DFT results

SnGe3Te4 (No. 160) by DFT (r2SCAN) => volume 29.6 Å³ per atom
Sb2Te3 (No. 166) by PBE+D3 => volume 32.4 Å³ per atom; vs experiment: volume = 31.24 Å³/atom (diffraction)
PbSb2O6 (No. 162), at p = 3 GPa by revPBE => volume 15.0 Å³ per atom; vs experiment: PbSb2O6 (P-31m) at ambient pressure: volume = 14.54 Å³/atom (diffraction)
Mo4SSe7 (No. 8), at p = 4 GPa by GFN1-xTB (tight binding) => volume 18.6 Å³ per atom